When rhombohedral Hf2N2ClBr (R3m, rhombohedral) is calculated with LDA, the volume is 16.7 Å³/atom.
We ran PBEsol on trigonal TaSi3C4 (P3m1, trigonal) and found that its volume is 11.3 Å³/atom.
When monoclinic iridium boride (Ir2B3) (C2/m, monoclinic) is calculated with PET-MAD-S 1.6 (machine-learned potential), the volume is 10.1 Å³/atom.
As measured, CuZn (Pm-3m) has a volume of 12.77 Å³/atom (diffraction). We ran PBE on beta-brass (CuZn) (Pm-3m, cubic) and found that its volume is 13.0 Å³/atom.
In the lab, ZnS (4-layer polytype, P63mc) shows a volume of 19.81 Å³/atom (diffraction). When orthorhombic zinc sulfide (ZnS) (Cmc21, orthorhombic) is calculated with SevenNet-0 (machine-learned potential), the volume is 20.3 Å³/atom.
In experiments on CuZn2As2O8 (P-1), the volume is 12.06 Å³/atom (diffraction). We ran PBEsol on stranskiite (CuZn2As2O8) and found that its volume is 12.0 Å³/atom.
When triclinic calcium cadmium zinc bromide (CaCdZn2Br8) (P-1, triclinic) is calculated with PET-OMAD-S+D3(BJ) (machine-learned potential), the volume is 25.6 Å³/atom.
When Janus PtSSe (P3m1, trigonal) is calculated with PBE+D3(BJ), the volume is 18.4 Å³/atom.